B1 indium(III) nitride
functional: DFT (PBE)
cell volume per atom: 13 Å^3/atom
experiment: InN (P63mc): volume = 15.39 Å³/atom (diffraction)

Ag3BO3 in R32
functional: r2SCAN meta-GGA
cell volume per atom: 13 Å^3/atom
experiment: volume = 13.59 Å³/atom (diffraction)

trigonal Si8C7Ge in P3m1
functional: rev-vdW-DF2
cell volume per atom: 12 Å^3/atom

hexagonal LiZn3B in P6/mmm
functional: DFT (PBE)
cell volume per atom: 14 Å^3/atom

tetragonal SiSn in I-4m2, at 2 GPa
functional: CHGNet 0.3.0 (machine-learned potential)
cell volume per atom: 22 Å^3/atom

tetragonal Ca3F2Br4 in I4/mmm
functional: DFT (PBE)
cell volume per atom: 35 Å^3/atom

MgCu6O7 in C2/m
functional: DFT-LDA
remark: doubtful
cell volume per atom: 9 Å^3/atom

vacancy-ordered double perovskite Cs2PbCl6 in Fm-3m, at 1.5 GPa
functional: DFT (PBE)
cell volume per atom: 31 Å^3/atom
experiment: Cs2PbCl6 (Fm-3m) at ambient pressure: volume = 31.38 Å³/atom (diffraction)